According to HSE06, As4 Be1 Si2 Zn1 [I-4] has a calculated bandgap energy of 1.8 eV.

At the r²SCAN level, Rb3 Sb1 Se1 Te3 [R3m] shows an E_form of -0.9 eV/atom.

According to MACE-MPA-0 (machine-learned potential), Ge2 Ni2 Sr1 [I4/mmm] has an E_form of -0.5 eV/atom.

According to HSE06+BSE, AlSiO3 [P-31m] (-2% uniaxial strain along [1-100]) has an optical gap (lowest bright exciton) of 5.724 eV and an index of refraction n at a wavelength of 589 nm accounting for electron-hole attraction of 1.848.

According to r²SCAN, Hg3 Mg1 Te4 [R3m] has a volume per atom of 35 Å3/atom.

At the HSE06 level, LuAgSSe [C2/m] shows a calculated smallest direct gap of 2.856 eV.

At the r²SCAN level, Au1 Co1 Cu1 Ni2 [P4mm] ((001) biaxial strain, ε = -0.8%) shows a calculated bandgap energy of 0.0 eV.

According to GGA-PBEsol, Al [Fm-3m] (shear strain of +2.25% between the [001] and [110] directions) has a D(E) averaged from about 0.2 eV below to about 0.2 eV above EF of 0.385 states/eV per atom, a Fermi velocity averaged over the Fermi surface of 14.80 10⁵ m/s, an E_strain of 1.208 meV/atom and a shearing stress of 1.134 GPa.

At the r²SCAN level, La1 Ru2 Si1 [Cmcm] (at 4 GPa) shows a unit-cell edge length a of 4.310 Å, a lattice parameter b of 16.12 Å, a c lattice constant of 4.262 Å, a ρ of 8.276 g/cc, a mean distance to the closest neighbouring atom of 2.545 Å and a min. Si–1NN distance of 2.387 Å.

According to r²SCAN, Cu2 Ge1 Se4 Zn1 [Pmn2₁] ((100) biaxial strain, ε = -1.6%) has a distance from Cu to its farthest first-shell neighbor of 2.406 Å and a lattice strain perpendicular to the (100) planes of 1.416 %.

According to r²SCAN+D3(BJ), C₁₆H₁₂N₈Se₂ [P-1] has a lowest ω_opt(Γ) (< 0 if imaginary) of 48.11 cm⁻¹.

At the GGA-PBEsol level, As4 Ga2 Mg1 Si1 [Aem2] shows a relative energy vs. I-42m ordering of 24.22 meV/atom.

At the PET-OMat-S (machine-learned potential) level, Au2 B2 Sr1 [Fddd] (remark: doubtful: it relaxed to a cell whose proportions differ from the given one's by over 8%) shows a volume per atom of 17 Å3/atom.

According to HSE06, Ba4 Cd1 Sn8 Tl1 Zn6 [I-42m] has a volume per atom of 27 Å3/atom.

At the HSE06 level, Co1 Ge2 Ni2 Ti1 [P4mm] (in the unit cell of TiPdNi₂Ge₂) shows a calculated bandgap energy of 0.0 eV.

According to SG4, Ni2CuSn [Fm-3m] (-1% biaxial strain in the (111) plane) has a calculated bandgap energy of 0.0 eV.

At the r²SCAN+rVV10 level, ZnSnSCl2 [Cmcm] (+1.6% uniaxial strain along [001]) shows a unit-cell edge length a of 3.774 Å, a lattice parameter b of 12.85 Å, a c lattice constant of 9.264 Å, a ρ of 4.245 g/cc, a mean distance to the closest neighbouring atom of 2.514 Å and a min. Sn–1NN distance of 2.621 Å.

According to N12-SX, Ge1 O3 Zn1 [Pnma] has a calculated bandgap energy of 4.1 eV.

According to r²SCAN+D3(BJ), As2 Cu1 O4 [P4₂/mbc] ((110) biaxial strain, ε = -0.75%) (remark: doubtful) has a CBM effective mass of 2.78 m₀.

According to GFN1-xTB (tight binding), Bi1 Te1 [Fm-3m] has a volume per atom of 31 Å3/atom. In experiments on Bi1 Te1 (Fm-3m), the volume is 33.85 Å³/atom (diffraction).

At the GGA-PBEsol level, La4 Se3 Sn1 [I4/mmm] (uniaxial strain ∥ [110]: -2.25%) shows a D(E) averaged from about 0.2 eV below to about 0.2 eV above EF of 0.444 states/eV per atom, an E_strain of 3.069 meV/atom and a longitudinal stress in uniaxial tension (+) or compression (−) of -1.494 GPa.

At the GGA-PBEsol level, Mn1 Mo1 Nb6 [Fmmm] shows a calculated bandgap energy of 0.0 eV.

At the rev-vdW-DF2 level, W2MoS2Se2Te2 [P3m1] (+1.5% biaxial strain in the (0001) plane) shows an optical reflectivity at a wavelength of 589 nm of 41.29 %, a refractive index at 589 nm of 4.341, a 589 nm extinction coefficient of 1.024, a refractive index at 193 nm of 1.792 and a 193 nm extinction coefficient of 2.023.

According to GGA-PBEsol, ZrTi2N [Cmmm] has a unit-cell edge length a of 4.608 Å, a lattice parameter b of 8.422 Å, a c lattice constant of 3.035 Å, a ρ of 5.667 g/cc and a mean distance to the closest neighbouring atom of 2.104 Å.

At the HSE06+D3(BJ) level, Hf4 S1 Se9 Ti1 [P3m1] (remark: doubtful) shows a CBM effective mass of 0.82 m₀.

According to GGA-PBEsol, Ge1 Ir2 P1 Y1 [I4mm] has a volume per atom of 16 Å3/atom.

According to optPBE-vdW, Bi1 Co2 Cu2 In2 Sb1 [P1] (P1-type order, 67% pairs of dissimilar atoms) (remark: doubtful: it includes the strain energy of another functional's geometry) has an E_form of 0.1 eV/atom.

According to r²SCAN, Fe2CoNiB4 [Amm2] (+1% biaxial strain in the (010) plane, other dimensions held) has a net magnetic moment μ of 0.2 μB/atom.

According to evGW@r²SCAN, BaSi2 [P4332] (+2.4% biaxial strain in the (001) plane) (remark: doubtful) has a calculated smallest direct gap of 0.301 eV. Experiment gives BaSi2 (Pnma) a smallest direct gap of 1.39 eV (film, 500 nm, 295 K, direct absorption edge from photocurrent spectrum).

At the optB86b-vdW level, TaNbSi2P2 [Pm] shows a calculated bandgap energy of 0.0 eV.

According to GGA-PBEsol, Hg3 S1 Te3 Zn1 [R3m] has a volume per atom of 30 Å3/atom.

According to r²SCAN, Pb2MgCdSn2Se6 [C2] (-0.5% biaxial strain in the (010) plane) has an E_strain of 0.460 meV/atom and a mean biaxial stress (tension positive) of -0.508 GPa.